First-principles data

In experiments on bulk Ni2MnGa (phase not stated), the band gap is 0 eV (metallic, no gap). With GGA-PBEsol, we obtain for Ni₂MnGa(100) surface [I4/mmm] (thickness t = 7.5 Å) a calculated band gap E_g of 0.0 eV.
Calculations on a neutral Cu-on-Sn antisite in CZTS [I4̄2m] (32-atom host supercell, chemical potentials taken from the elemental phases) with GGA-PBEsol yield an E_f of 1.3 eV.
Calculations on a neutral Ta vacancy defect in TaNb₃C₃ [R3m] (biaxial ε_∥ = +1.5%, (0001) plane in the ordered lattice's basis, cell size 28 atoms, μ_i at pure-element values) with r²SCAN yield an E_f of 4.6 eV.
With LDA, we obtain for GeSiN₂O(100) surface [P2₁] (thickness t = 19.2 Å) a valence band maximum below the vacuum level of 7.1 eV.
Calculations on a (010) film of HfZrSi2 (about 11 Å thick (on the ordered crystal's own axes), with Nb for the outermost Zr) with r²SCAN yield a density of electronic states g(E) within roughly 0.2 eV on either side of the Fermi level of 0.615 states/eV per atom.
In the lab, Y2O3 (Ia-3) shows a volume of 14.81 Å³/atom (diffraction). Calculations on yttria [Pbcn] with r²SCAN yield a volume per atom of 14 Å3/atom.
Calculations on MgI₂O₆ [P3] with PBE+D3(BJ) (remark: doubtful) yield a calculated minimum vertical band gap of 3.034 eV.
With GGA-PBEsol, we obtain for LiCu₃I₄ [P4̄3m] a calculated max. energy gap near E_F of 1.617 eV and a calculated HOMO-LUMO energy gap ΔE_HL of 1.617 eV.
With LDA, we obtain for the (110) surface of PtMn [P4/mmm] (10.1 Å film) (remark: not the ground state) a work function of 5.1 eV.
Calculations on orthorhombic dicobalt phosphide(001) surface (thickness t = 13.1 Å) with GGA-PBEsol yield a work function of 5.0 eV.
Calculations on ordered K₁.₅Na₀.₅TeO₄ [P3̄m1] with r²SCAN yield a calculated band gap E_g of 3.1 eV.
With GGA-PBEsol, we obtain for a neutral Nb vacancy defect in A15 niobium-germanium (Nb-rich case, periodic cell with 32 atoms) an E_f of 2.0 eV.
With r²SCAN, we obtain for SnGe [F-43m] an incompressibility of 55 GPa.
With GGA-PBE, we obtain for B substituting for C (site 1 of 4) in GeSi4C4Sn [P3m1] (1 in 12) an a of 3.324 Å, a lattice constant c of 14.19 Å, a ⟨d_NN⟩ (dopant site, 4-fold coordination) of 2.011 Å and a relative variation of the volume per atom of 1.569 %.
With PET-OMAD-S (machine-learned potential), we obtain for the (110) surface of SnS [Pnma] (3.8 Å film) a surface energy γ of 0.3 J m-2.
With MACE-MPA-0 (machine-learned potential), we obtain for the (111) surface of NiAs2 [Fm-3m] (13.4 Å film) a surface energy γ of 0.3 J m-2.
With CHGNet 0.3.0 (machine-learned potential), we obtain for K₂NaAlAs₂(010) surface [Ibam] (thickness t = 22.7 Å) a surface energy γ of 0.0 J m-2.
With GGA-PBE, we obtain for Sn₄GeSi₄C₃ [Cm] (remark: doubtful: the cell and its end members may not have kept one structure) a formation energy referenced to the Cm phases of Ge₅Si₄C₃ and Sn₅Si₄C₃ of -14.80 meV/atom.
Calculations on MgSn₂Br₆(101̄0) surface [P3̄1m] (thickness t = 6.1 Å) with vdW-DF-C09 yield a valence band maximum below the vacuum level of 5.9 eV.
With GGA-PBEsol, we obtain for Sb incorporated on the Si sublattice (site 3 of 6) in Ti₂ZrNbSi₈ [Cm] (1 out of 32) a density of electronic states g(E) within roughly 0.4 eV on either side of the Fermi level of 0.373 states/eV per atom.
With revPBE+D3(BJ), we obtain for In₃GaN₃As(112̄0) surface [P3m1] (thickness t = 5.4 Å) a calculated band gap E_g of 0.2 eV.
With GGA-PBEsol, we obtain for a neutral Si vacancy defect (site 1 of 5) in ordered Ge₀.₅Si₂.₅N₄ [Pm] (28-site supercell) a mean radial displacement of the defect's first coordination shell (positive outward) of 0.116 Å and a maximum atomic displacement in the host lattice of 0.177 Å.
With r²SCAN, we obtain for TaCr2 [P63/mmc] a density of electronic states g(E) within roughly 0.4 eV on either side of the Fermi level of 0.843 states/eV per atom.
Experimentally, Sb2Se3 (orthorhombic, Pbnm setting, Pnma) has an ionisation energy of 5.13 eV ((100) face, XPS valence band edge and secondary electron cut-off). Calculations on a two-dimensional crystal of antimonselite (antimony triselenide) (1L) with HSE06@PBE yield a valence band maximum below the vacuum level of 5.5 eV.